Simulation summary

NbSi2C3 (No. 156)
functional: SCAN
density of states within about 0.4 eV of the Fermi level: 0.334 states/eV per atom

GaAl2PAs2 (No. 156), neutral arsenic-site vacancy (next to 1 Al and 3 Ga), relative to the pure elements, supercell of 24 atoms
functional: GGA-PBEsol
formation energy: 3.09 eV

stannite Cu2MnSnS4 (I-42m)
functional: GGA-PBE
density of states within about 0.4 eV of the Fermi level: 0.161 states/eV per atom
spin polarisation near the Fermi level: 12.05 %
largest spin moment on one atom: 4.114 μB
observed: ordered moment = 4.28 μB (for Mn, at 2 K, by neutron diffraction, on a single crystal)

GaAl2Sb3(11-20) slab (No. 156), 8.8 Å thick
functional: LAK
calculated band gap: 1.08 eV

VB(110) slab (No. 225), 10.6 Å thick
functional: GGA-PBE
work function: 4.24 eV

RbAu (No. 221), substitutional cadmium impurity at the gold site, substituted fraction x = 1/16
functional: RPBE+D3
remark: doubtful
net spin moment of the cell: 0.002 μB
largest spin moment on one atom: 0.000 μB

InAl5N6 (No. 146), neutral aluminum-site vacancy (site 1 of 3), relative to the pure elements, supercell of 24 atoms
functional: LDA
remark: doubtful: it includes the strain energy of another functional's geometry
formation energy: 9.42 eV

Ga3AlN3As (P3m1), O substituting for N (site 3 of 3), 1 in 12
functional: SCAN
density of states within about 0.4 eV of the Fermi level: 0.121 states/eV per atom